Simulation summary

According to G₀W₀@r2SCAN, ZnMg3O4 [I4/mmm] (start: r²SCAN) has a min. E_g^dir (G0W0, r2SCAN start) of 6.58 eV and an offset of the smallest direct gap above the band gap in G0W0 starting from r2SCAN of 1.23 eV.
At the G₀W₀@r2SCAN level, AlGaSrO4 [P21] (start: r²SCAN) shows a min. E_g^dir (G0W0, r2SCAN start) of 6.70 eV and an offset of the smallest direct gap above the band gap in G0W0 starting from r2SCAN of 0.07 eV.
In the lab, AlLaO3 (R-3c) shows a band gap of 5.6 eV (single crystal, optical measurement). According to G₀W₀@r2SCAN, rhombohedral perovskite AlLaO3 has a min. E_g^dir (G0W0, r2SCAN start) of 6.14 eV and an offset of the smallest direct gap above the band gap in G0W0 starting from r2SCAN of 0.11 eV.
At the G₀W₀@r2SCAN level, KCdN3O6 [R3] shows a min. E_g^dir (G0W0, r2SCAN start) of 5.72 eV and an offset of the smallest direct gap above the band gap in G0W0 starting from r2SCAN of 0.01 eV.